First-principles data

DFT-PBE run on defect chalcopyrite Ga2HgS4 [#82], +1% strain applied along the [001] axis finished: volume = 24 Å3/atom [experiment: unstrained Ga2HgS4 (I-4): volume = 22.21 Å³/atom (diffraction)]
DFT-PBE run on PdFe [P4/mmm], on the lattice of NiFe finished: net magnetic moment μ = 1.5 μB per atom [experiment: unstrained Fe0.5Pd0.5 (alloy, Fm-3m): saturation moment per atom = 1.586 μB]
PET-OMAD-S (machine-learned potential) run on NiCo3Si8 [#221], biaxially strained by -3% in the (110) plane finished: energy relative to the unstrained structure = 24.93 meV per atom, average in-plane stress (tensile positive) = -11.04 GPa
PBE+D3(BJ) run on Mo2Se3Te [#156], +1.5% strain applied along the [0001] axis (remark: doubtful) finished: average ε∞ = 15.19, long-wavelength index of refraction (isotropic average) = 3.898
WC run on tetragonal HfO2, biaxially strained by +1% in the (110) plane finished: volume = 11 Å3/atom [experiment: unstrained HfO2 (P21/c): volume = 11.53 Å³/atom (diffraction)]
HSEsol run on TiSrO3 [#38], 6 GPa finished: calculated energy gap = 3.3 eV [experiment: TiSrO3 (Pm-3m) at ambient pressure: band gap = 3.2 eV (powder, photoelectrochemical photocurrent spectrum)]
DFT (r2SCAN) run on BiGa4As2Sb [#25] finished: lowest Γ-point phonon frequency excluding acoustic modes (imaginary reported as negative) = 45.18 cm⁻¹
DFT-PBE run on pyrochlore Sn2Gd2O7, biaxially strained by -3% in the (001) plane finished: net magnetic moment μ = 1.3 μB per atom
DFT-PBEsol run on CoMnSi [#216] finished: heat of formation = -0.1 eV per atom
non-SCC DFTB (tight binding) run on fluorite SiO2 finished: energy relative to the C2/c phase = 1589 meV per atom
PBEsol+U run on CuBiS2 [Pnma], +3.6% biaxial strain in the (001) plane finished: harmonic average of the effective mass of holes over crystal directions = 2.557 mₑ
SCAN run on WMoN2 [P63/mmc], +1% uniaxial strain along [1-100] finished: DOS within ~0.2 eV of EF = 0.328 states/eV per atom
MACE-MPA-0 (machine-learned potential) run on TiZrN2 [#123], +2.4% (001) biaxial strain, out-of-plane dimension fixed finished: energy relative to the unstrained structure = 22.99 meV per atom, average in-plane stress (tensile positive) = 13.02 GPa
DFT (LDA) run on AlB5N6 [#38], 6 GPa finished: calculated minimum vertical band gap = 2.529 eV
hybrid DFT (HSE06) run on CrBr3, nanosheet finished: net magnetic moment μ = 0.8 μB per atom
DFT-PBE run on Sn2Au2CuAg [#71], -1.5% strain applied along the [001] axis finished: volume = 20 Å3/atom
PBE+D3 run on SbAgSn2Al2 [#187], 6 GPa finished: volume = 21 Å3/atom
DFT-PBEsol run on TiZrBa2O6 [#38], +3% (001) biaxial strain, out-of-plane dimension fixed finished: average electron effective mass = 1.09 mₑ
SevenNet-l3i5 (machine-learned potential) run on GeSb2Se4 [#119] finished: heat of formation = -0.2 eV per atom
GW (G0W0@PBE) run on W2Se3Te [#156], biaxially strained by +1% in the (0001) plane finished: calculated energy gap = 1.1 eV
DFT-PBEsol run on MgZrTa2O8 [P2] finished: harmonic average of the effective mass of holes over crystal directions = 2.155 mₑ, G_VRH = 69.37 GPa, isotropic Young's modulus in the Voigt–Reuss–Hill (VRH) scheme = 182.6 GPa, Poisson's ratio (Voigt–Reuss–Hill average) = 0.316, longitudinal wave speed cL in a polycrystal = 5.970 km/s
DFT-PBEsol run on WTeO6 [#99] finished: ρ = 6.207 g/cm^3, unit cell dimension a = 5.359 angstrom, unit-cell parameter c = 3.796 angstrom, average Te-site bond length (5 nearest neighbors) = 1.896 angstrom
DFT-PBE run on HfW2MoSi4 [Pmmm], at 10 GPa finished: DOS within ~0.2 eV of EF = 0.524 states/eV per atom
MACE-MPA-0 (machine-learned potential) run on NiCoHfSi2 [#129] finished: volume = 14 Å3/atom
DFT (LDA) run on Ba2CuWO6 [Fm-3m] finished: DOS within ~0.2 eV of EF = 0.393 states/eV per atom, largest local magnetic moment (spin contribution) = 0.000 Bohr magnetons
r2SCAN+D3(BJ) run on 3R-WS2 [#160], -2.25% (0001) biaxial strain, out-of-plane dimension fixed finished: static k value = 11
DFT-PBEsol run on Ti2SrBaO6 [#25], biaxially strained by +1% in the (100) plane finished: energy relative to the unstrained structure = 1.768 meV per atom, average in-plane stress (tensile positive) = 2.489 GPa
PBE+U run on ReNiBa2O6 [#225] finished: unit cell dimension a = 8.131 angstrom [experiment: a = 8.053 Å]
hybrid DFT (HSE06) run on BaFeO3 [Pm-3m], +0.75% shear strain between [001] and [110] finished: net magnetic moment μ = 0.8 μB per atom [experiment: unstrained BaFeO3 (cubic perovskite, Pm-3m): saturation moment per atom = 0.7 μB (powder, in a saturating field, magnetisation)]
PET-MAD-S 1.6 (machine-learned potential) run on YSc4N5 [I4/m], +2% biaxial strain in the (110) plane (remark: without LO-TO splitting) finished: highest-frequency Γ mode without LO–TO splitting = 563 cm⁻¹
DFT-PBEsol run on plattnerite (PbO2), -3% strain applied along the [001] axis finished: volume = 14 Å3/atom [experiment: unstrained PbO2 (P42/mnm): volume = 13.87 Å³/atom (diffraction)]
r2SCAN+D3(BJ) run on Se [#152], biaxially strained by -1.6% in the (0001) plane (remark: doubtful: it relaxed to a cell whose proportions differ from the given one's by over 8%) finished: volume = 26 Å3/atom [experiment: unstrained Se (P3221): volume = 27.10 Å³/atom (diffraction)]